Calculated properties

We ran SevenNet-0 (machine-learned potential) on InO3Y (C2/m, No. 12) and found that its E_form is -2.51 eV atom⁻¹.
When an isolated sheet of ordered HfS1.5Se0.5 (Cm, No. 8) (layer count 3) is calculated with PBE0@PBE, the calculated minimum direct band gap is 2.481 eV.
When GeNa4O5SSi (Cm, No. 8) is calculated with PBE, the E_form is -1.80 eV atom⁻¹.
Experimentally, bulk O2Si (P42/mnm) has an optical gap of 8.75 eV (single crystal, 290 K, optical absorption threshold). We ran HSE06 on a (100) slab of α-cristobalite O2Si (slab thickness = 5.0 Å) and found that its calculated minimum direct band gap is 7.649 eV.
In experiments on GeSe (Pnma), the band gap is 1.26 eV (nanostructure, 4 layers, diffuse reflectance). When an isolated sheet of orthorhombic GeSe (layer count 3) is calculated with LDA, the calculated band gap is 0.86 eV.
We ran PBE on CuSn4 (Ccce) and found that its density of states within about 0.2 eV of the Fermi energy is 0.462 states/eV per atom.
We ran PBE0@PBE on BrCsF4 (Immm, No. 71) and found that its calculated largest Eg near the Fermi energy is 5.857 eV and its calculated energy of the lowest unoccupied state relative to the highest occupied state is 5.857 eV.
We ran revPBE on a (001) slab of B20 OsSi (slab thickness = 9.5 Å) (remark: doubtful: it includes the strain energy of another functional's geometry) and found that its γ_surf is 2.67 J/m2.
Experimentally, Te (P3121) has an ionisation energy of 4.9 eV (photoemission threshold). When a (0001) slab of trigonal Te (slab thickness = 6.0 Å) is calculated with LDA, the IP is 5.54 eV.
When ordered GaP0.5As0.5 (P3m1, No. 156) is calculated with PBEsol, the average volume per atom is 21.3 Å³/atom.
We ran revTPSS on an isolated sheet of ordered Si0.25Ge0.75C (remark: doubtful: it includes the strain energy of another functional's geometry) and found that its alloy formation energy referenced to the corresponding SiC and GeC sheets is 2.497 meV per atom.
We ran PBEsol on InN3ScY (P2/m, No. 10) and found that its average distance between In and its 6 nearest neighbours is 2.346 Å.
We ran SevenNet-0+D3(BJ) (machine-learned potential) on Sb substituting for Pb (site 2 of 2) in Pb3ZrTi2O9 (Pmm2) (1 in 6) and found that its substitutional energy is 0.44 eV.
When ordered Ba2MgInSi1.5Ge0.5 (Fmm2, No. 42) is calculated with PET-MAD-S 1.6 (machine-learned potential), the average volume per atom is 30.8 Å³/atom.
When a (11-20) slab of ordered Cd0.5Zn0.5O (R3m, No. 160) (slab thickness = 10.1 Å) is calculated with PBE+D3(BJ), the calculated minimum direct band gap is 0.791 eV.
We ran PBE on ordered CaHf0.5Zr0.5Te3 (P2_1/c, No. 14) and found that its ΔH_mix relative to CaHfTe3 (Pnma) and CaZrTe3 (Pnma) is -0.320 meV per atom.